DFT results

Rb₃Ag₃Sb₂ (space group R3̄m, no. 166), keeping the Cs₃Ag₃Sb₂ lattice / DFT-PBEsol (remark: doubtful) / mean electronic relative permittivity 7.468 / long-wavelength refractive index (mean over directions) 2.733
Sr₂PtH₄ (space group I4/mmm, no. 139), under biaxial strain of +1% in the (001) plane / SevenNet-l3i5 (machine-learned potential) / volume 15.2 Å³ per atom
Ta2Si (space group I4/mcm) / r²SCAN-L / formation energy -0.52 eV per atom; vs observed: formation enthalpy -127 kJ/mol (298 K)
Li₃AuSe₂ (space group R3̄c, no. 167) / MS-B86bl / electron effective mass 0.30 electron masses
MoCuNi₂ (space group I4/mmm, no. 139), keeping the MoPtNi₂ lattice / DFT (r2SCAN) / resistivity times mean free path, ρλ (mean over directions) 16.15 10⁻¹⁶ Ω m² / resistivity times mean free path, ρλ (in the basal plane) 14.94 10⁻¹⁶ Ω m² / resistivity times mean free path, ρλ (along c) 19.30 10⁻¹⁶ Ω m²
L12 CrPd3 (space group Pm-3m), -1.5% uniaxial strain along [001], other dimensions held / r²SCAN+rVV10 / density of states within about 0.4 eV of the Fermi level 1.075 states/eV per atom / largest spin moment on one atom 3.502 μB / energy relative to the unstrained cell 2.287 meV/atom / uniaxial stress, positive in tension -3.558 GPa
ZrWIr₆ (space group P4/mmm, no. 123), keeping the TaWIr₆ lattice / hybrid DFT (HSE06) / theoretical band gap 0.00 eV
PbZn₃Se₄ (space group R3m, no. 160) / SCAN (remark: doubtful: it includes the strain energy of another functional's geometry) / formation energy -0.63 eV per atom
BaPtP2 (space group P2/m) / MS2 / density of states within about 0.2 eV of the Fermi level 0.084 states/eV per atom
MoCo3 (space group Pm-3m) / LAK (remark: doubtful) / formation energy 0.31 eV per atom; vs observed: MoCo3 (P63/mmc): formation enthalpy -21.2 kJ/mol (298 K, solid-electrolyte emf data)
Nb₂FePtSn₂ (space group I4̄2d, no. 122) / DFT (r2SCAN) / volume 18.9 Å³ per atom
InAl₃Sb₂As₂ (space group Cm, no. 8) / DFT-PBEsol / volume 27.1 Å³ per atom
Sr₂LaNbO₆ (space group C2/m, no. 12) / SCAN0 / theoretical band gap 5.79 eV
Ti7Ge (space group Pm-3) / DFT-PBEsol / formation energy -0.19 eV per atom
SrCaTi2SnO8 (space group Cm) / HSE06+BSE / binding energy of the lowest direct exciton 1.285 eV / energy of the lowest bright exciton 3.641 eV / refractive index at 589 nm with excitons 2.074
tantalum pentoxide (space group Pmmn, no. 59), under biaxial strain of +1.6% in the (100) plane / PET-OMAD-S (machine-learned potential) / mean lattice thermal conductivity at 300 K 12.84 W/(m K) / mean lattice thermal conductivity at 300 K with a single isotope of each element 12.85 W/(m K); vs observed: Ta2O5 (phase not stated): thermal conductivity 0.2 W/(m K) (thin film coating, photothermal displacement)
ZnCd₃C₄N₈ (space group R3̄m, no. 166) / PET-OMAD-S (machine-learned potential) / shear modulus (Hill average) 25.13 GPa / Young's modulus (Hill average) 69.46 GPa / elastic constant C11 120.8 GPa / elastic constant C12 60.91 GPa / elastic constant C13 78.67 GPa / elastic constant C33 274.8 GPa
TiCrNiAl (space group F4̄3m, no. 216) / PET-OMat-S (machine-learned potential) / lowest optical phonon at the zone centre (negative if imaginary) 208.2 cm⁻¹
Ca₃Hg₂P₄ (space group C2/m, no. 12), keeping the Ca₃Zn₂P₄ lattice / MS-PBEl / density of states within about 0.2 eV of the Fermi level 0.068 states/eV per atom
ScVF₆ (space group Fm3̄m, no. 225) / r²SCAN+SOC (remark: doubtful: the run may have ended in a false, metastable or unconverged electronic or spin state) / density of states within about 0.4 eV of the Fermi level 0.498 states/eV per atom
silver dicyanamide (space group Cmcm, no. 63) / rVV10 (remark: doubtful: it relaxed to a cell whose proportions differ from the given one's by over 8%) / volume 14.1 Å³ per atom; vs observed: AgC2N3 (Pnma): volume 14.53 Å³/atom (diffraction)
CsK₂TlF₄ (space group Cm, no. 8) / DFT (LDA) / volume 20.5 Å³ per atom
CaCuGa₂Ge (space group I4mm, no. 107) / hybrid DFT (HSE06) (remark: doubtful: it includes the strain energy of another functional's geometry) / formation energy -0.41 eV per atom
CdZn3Se2Te2 (space group Cm), +3.6% biaxial strain in the (001) plane / hybrid DFT (HSE06) / theoretical smallest direct gap 1.295 eV / energy relative to the unstrained cell 16.18 meV/atom / mean in-plane stress, positive in tension 2.544 GPa